Formula; Symmetry; Case; Functional; Remark; Result; experiment
(1 0 0) BiCuOTe surface; P4/nmm, No. 129; 10.0 Å slab; DFT (PBEsol); -; surface energy 0.44 J/m²; -
VBiC2; P63mc, No. 186; freestanding sheet, 2-layer; PBE+D3(BJ); doubtful; work function 5.72 eV; -
AuAg3; -; (111) film, about 10 Å thick; DFT-LDA; -; work function 4.99 eV; -
rutile MgF2; P42/mnm; -; HSE06@PBE; -; calculated band gap 9.34 eV; band gap = 12.4 eV (reflectance)
(0001) Co2Ru surface; P-3m1, No. 164; 18.7 Å slab; vdW-DF-C09; -; magnetic moment 0.95 μB per atom; -
ordered ZnSe0.5Te0.5; P3m1, No. 156; I on the Se site (site 2 of 3), sublattice concentration 1/9; r2SCAN meta-GGA; doubtful: it includes the strain energy of another functional's geometry; substitution energy 1.81 eV; -
InGaBi2; P3m1; -; DFT (PBE); -; density of states within about 0.2 eV of the Fermi level 0.073 states/eV per atom; -
TiSiO4; C2, No. 5; N on the O site (site 1 of 2), biaxial ε_∥ = +0.5% in (110) ({100} in cubic indices), 25% N; BLYP; -; "net spin moment of the cell 1 μB; largest spin moment on one atom 0.515 μB"; -
ZnIn2; I4/mcm; -; MACE-MPA-0 (machine-learned potential); -; formation energy 0.03 eV per atom; -
galena (PbS); Fm-3m, No. 225; (0 0 1) face, 11.8 Å slab; HSE06@PBE; -; electron affinity 3.01 eV; PbS (Fm-3m): electron affinity = 4.6 eV (300 K)
As2Se3; C2/m, No. 12; freestanding sheet, 1 monolayer; PBE0@PBE; -; electron affinity 3.87 eV; -
(1 1 0) ZnMg2 surface; C2/c, No. 15; 8.6 Å slab; DFT (PBE); -; density of states within about 0.2 eV of the Fermi level 0.477 states/eV per atom; -
Cd2Be2S3Te; P3m1; -; DFT (PBE); -; "lattice constant a 3.903 Å; lattice constant c 13.34 Å; density 4.405 g/cm³; mean distance to the nearest neighbour 2.299 Å; shortest distance between two atoms 2.066 Å"; -
Li4Ge4Ta3NbO20; Pm; -; DFT (PBEsol); doubtful: it includes the strain energy of another functional's geometry; formation energy -2.35 eV per atom; -
ZrNCl; R-3m, No. 166; neutral O interstitial defect, 24-atom cell, chemical potentials of the pure elements; r2SCAN meta-GGA; doubtful: it includes the strain energy of another functional's geometry; formation energy 1.01 eV; -
Sn2MgO3; Cmme, No. 67; freestanding sheet, 1 monolayer; PBE+D3(BJ); -; formation energy -1.54 eV per atom; -